{"compound": "ordered CdS0.5Se0.5(110) surface", "space_group": "P4/mmm, No. 123", "system": "5.5 Å film", "method": "DFT (PBEsol)", "calculated band gap [eV]": 0.66}
{"compound": "Ti-Cu-Al compound TiCuAl", "space_group": "P3m1, No. 156", "method": "DFT-LDA", "calculated band gap [eV]": 0.00}
{"compound": "indium phosphide InP", "system": "(110) thin film, about 12 Å thick, with As for the outermost P", "method": "HSE06@PBE", "calculated band gap [eV]": 1.64}
{"compound": "β-Ge3N4", "space_group": "P63/m", "system": "(0001) surface, 4.6 Å film", "method": "HSE06@PBE", "calculated band gap [eV]": 1.54}
{"compound": "gahnite (ZnAl2O4)", "method": "HSE06@PBE", "calculated band gap [eV]": 5.95}
{"compound": "PdNi3GeSi", "space_group": "P21/m", "system": "(010) surface, 7.5 Å film", "method": "DFT (PBE)", "calculated band gap [eV]": 0.00}
{"compound": "ordered Ge0.5Si0.5O2", "space_group": "C2221, No. 20", "method": "HSE06@PBE", "calculated band gap [eV]": 6.09}
{"compound": "Sc2TiSiO7", "space_group": "Cm, No. 8", "method": "HSE03", "calculated band gap [eV]": 5.67}
{"compound": "Al2CO(11-20) surface", "space_group": "P-6m2, No. 187", "system": "5.2 Å film", "method": "DFT (PBEsol)", "calculated band gap [eV]": 1.71}
{"compound": "MoSeTe", "space_group": "P-3m1, No. 164", "system": "freestanding sheet, 4 layers", "method": "HSE06@PBE", "calculated band gap [eV]": 0.86}
{"compound": "platinum palladium selenide PtPdSe4", "space_group": "P21/c, No. 14", "method": "HSE06@PBE", "calculated band gap [eV]": 0.86}
{"compound": "In6TeSSe4", "space_group": "Cm, No. 8", "system": "freestanding sheet, 2 layers", "method": "PBE+D3(BJ)", "calculated band gap [eV]": 1.06}
{"compound": "tetragonal BiOBr", "space_group": "P4/nmm", "method": "r2SCAN meta-GGA", "calculated band gap [eV]": 2.56, "measured": "optical gap = 2.72 eV (powder, Kubelka-Munk plot, indirect (exponent 1/2), UV-vis diffuse reflectance)"}
{"compound": "tetragonal AgInS2", "method": "DFT (PBEsol)", "calculated band gap [eV]": 0.27, "measured": "band gap = 1.88 eV (chalcopyrite, 300 K, direct)"}
{"compound": "ordered Hf0.5Zr2.5N4", "space_group": "I-4, No. 82", "method": "DFT (PBE)", "calculated band gap [eV]": 1.47}
{"compound": "manganese sulfide MnS2", "space_group": "P-1, No. 2", "system": "freestanding sheet, 2 layers", "method": "r²SCAN+rVV10", "remark": "doubtful", "calculated band gap [eV]": 0.51, "measured": "bulk MnS2 (Pa-3): band gap = 2.0 eV (approximate value quoted from Zhou et al.)"}
{"compound": "Ag-Al compound Ag3Al4", "space_group": "C2/m, No. 12", "method": "WC", "calculated band gap [eV]": 0.00}
{"compound": "Y-Th compound YTh3", "space_group": "Pm-3m, No. 221", "system": "(111) surface plane, 11.5 Å film", "method": "r2SCAN meta-GGA", "calculated band gap [eV]": 0.00}
{"compound": "Sb2Se3", "space_group": "Pnma, No. 62", "system": "freestanding sheet, 4 layers", "method": "HSE06 hybrid DFT", "calculated band gap [eV]": 1.24, "measured": "bulk Sb2Se3 (Pnma): band gap = 1.2 eV (300 K)"}
{"compound": "BeZn2S2Se(010) surface", "space_group": "Imm2, No. 44", "system": "5.6 Å film", "method": "DFT (PBEsol)", "calculated band gap [eV]": 2.11}
{"compound": "3R-TaS2", "system": "freestanding sheet, 4 layers", "method": "DFT-LDA", "calculated band gap [eV]": 0.00}
{"compound": "BiTeI", "space_group": "P3m1", "method": "HSE06@PBE", "calculated band gap [eV]": 1.66, "measured": "band gap = 0.36 eV (trigonal polar layered, optical spectroscopy)"}
{"compound": "CdHgTe2", "space_group": "R3m", "method": "DFT-LDA", "calculated band gap [eV]": 0.00}
{"compound": "antifluorite Na2S(111) surface", "space_group": "Fm-3m, No. 225", "system": "15.1 Å film", "method": "HSE03", "calculated band gap [eV]": 3.14}